Calculated properties

Calculations on KNbO3 (Amm2) (+2.25% shear strain between [001] and [100]) with PBEsol yield a strain energy Es of 1.568 meV per atom and a σ_shear of 1.840 GPa.

With MGGAC, we obtain for wurtzite-derived Mg2PN3 a computed smallest direct gap of 5.368 eV.

With HSE06, we obtain for RaCu2Cl6 (Immm, no. 71) (remark: doubtful: it relaxed to a cell whose proportions differ from the given one's by over 8%) a computed band gap of 0.00 eV.

Calculations on LuInO3 (P21/m, no. 11) (at the lattice parameters of LuYO3) with HSE06 yield a computed smallest direct gap of 2.847 eV.

Calculations on Be2SSe (I-42d) (at 5 GPa) with HSE06+BSE yield a BSE refractive index at 589 nm of 2.489.

With PBEsol, we obtain for In4AlP4As (Imm2) a polycrystalline P-wave velocity of 4.942 km/s, a polycrystalline shear wave velocity of 2.680 km/s and an elastic Debye temperature θD of 305.3 K.

With r2SCAN, we obtain for CoNi2Ga (P4/mmm, no. 123) a N(E) within ~0.2 eV of EF of 0.586 states/eV per atom, a Fermi-surface average of vF of 2.856 10⁵ m/s, a near-EF spin polarization of -62.60 % and a max. atomic spin moment ms of 1.790 Bohr magnetons.

With rev-vdW-DF2, we obtain for InAlSe3 (Cc, no. 9) a me* of 0.17 m0.

Calculations on CsSrTlCl6 (P312) with PBEsol+D3(BJ) yield a me* of 1.16 m0.

Calculations on BaMn2Bi2 (I4/mmm, no. 139) (2 GPa) with optB88-vdW yield a volume of 27.3 Å^3/atom.

Calculations on Sr2HfO4 (Pbam, no. 55) with PBEsol yield a lowest ω_opt(Γ) (< 0 if imaginary) of 59.94 cm⁻¹.

Calculations on Ba3La4O9 (R3) with PBEsol yield a shear modulus (VRH average) of 31.07 GPa, an aggregate Young's modulus Y (VRH) of 84.12 GPa, a stiffness matrix element C11 of 148.0 GPa, a stiffness matrix element C12 of 83.90 GPa, a stiffness matrix element C13 of 61.31 GPa and a stiffness matrix element C33 of 154.7 GPa.

Calculations on chalcopyrite AgAlS2 ((110) plane strained biaxially by +1.2%) with MGGAC yield a computed band gap of 2.92 eV. In the lab, unstrained AgAlS2 (chalcopyrite, I-42d) shows a band gap of 3.13 eV.

With PBEsol, we obtain for fct CoPt (+2.4% strain along [110], no Poisson relaxation) (remark: without LO-TO splitting) an ω_max(Γ) of 210 cm⁻¹.

With MACE-MPA-0 (machine-learned potential), we obtain for BaLaCuS4 (I4mm, no. 107) a stiffness matrix element C44 of 26.24 GPa, a polycrystalline Poisson's ratio ν (Hill average) of 0.323, a polycrystalline P-wave velocity of 4.437 km/s, a polycrystalline shear wave velocity of 2.271 km/s and an elastic Debye temperature θD of 266.9 K.

Calculations on NbAu (Pmma, no. 51) with OFR2 yield a volume of 17.0 Å^3/atom.

With SevenNet-l3i5 (machine-learned potential), we obtain for Cd5SSe3Te (R3m) a shear modulus (VRH average) of 18.89 GPa, an aggregate Young's modulus Y (VRH) of 51.32 GPa, a stiffness matrix element C11 of 83.38 GPa, a stiffness matrix element C12 of 51.18 GPa, a stiffness matrix element C13 of 45.11 GPa and a stiffness matrix element C33 of 92.33 GPa.

With LDA, we obtain for TlLiZn3O4 (Cm, no. 8) (remark: doubtful: it includes the strain energy of another functional's geometry) a formation energy per atom of -1.56 eV atom⁻¹.

Calculations on La2AgCd3 (P-6m2, no. 187) with HSE06 yield a N(E) within ~0.2 eV of EF of 0.598 states/eV per atom.

Calculations on Sr2Co3Ge (R-3m, no. 166) with PBEsol+SOC yield a N(E) within ~0.2 eV of EF of 1.200 states/eV per atom, a max. atomic spin moment ms of 0.830 Bohr magnetons and a maximum on-site orbital magnetic moment (absolute value) of 0.097 Bohr magnetons.

With r2SCAN+D3(BJ), we obtain for Cs4Li4PoTe3 (I4mm, no. 107) (remark: doubtful: it includes the strain energy of another functional's geometry) a formation energy per atom of -1.24 eV atom⁻¹.

With r2SCAN+rVV10, we obtain for SnPtS4 (P-3m1, no. 164) a me* of 0.44 m0.

With PET-OMat-S (machine-learned potential), we obtain for AlBN2 (R3m, no. 160) (uniaxially strained by +0.75% along [0001]) a strain energy Es of 0.919 meV per atom and a uniaxial stress σ (positive in tension) of 4.826 GPa.

With LDA, we obtain for Sr4N2HBr (R-3m, no. 166) a me* of 0.78 m0.

With r2SCAN, we obtain for HgZnS2 (Pna21, no. 33) a formation energy per atom of -0.61 eV atom⁻¹.

With rSCAN, we obtain for Cd4Sn2SeTe5 (P3m1) (remark: doubtful: it includes the strain energy of another functional's geometry) a formation energy per atom of -0.37 eV atom⁻¹.

With HSE06, we obtain for Sr4Sb2O (I4mm, no. 107) (+2.4% biaxial strain in (001), no Poisson relaxation) a computed smallest direct gap of 1.801 eV.

Calculations on PbSiO4 (P-421m, no. 113) (at the lattice parameters of SnSiO4) with GW (G₀W₀@HSE06) yield a computed band gap of 2.92 eV.

Calculations on Mg5Pd (P4/mmm, no. 123) with PBEsol yield a resistivity ρ at 300 K of 5.7 μΩ-cm.

With BEEF-vdW, we obtain for V5RuSi2 (P-4m2) a N(E) within ~0.2 eV of EF of 0.538 states/eV per atom.

With r2SCAN, we obtain for ZnTi (P4/nmm, no. 129) a formation energy per atom of -0.18 eV atom⁻¹.

Calculations on ferroelectric LiTaO3 (R3c) (at 5 GPa) with r2SCAN yield a volume of 10.2 Å^3/atom. Experiment gives LiTaO3 (R3c) at ambient pressure a volume of 10.56 Å³/atom (diffraction).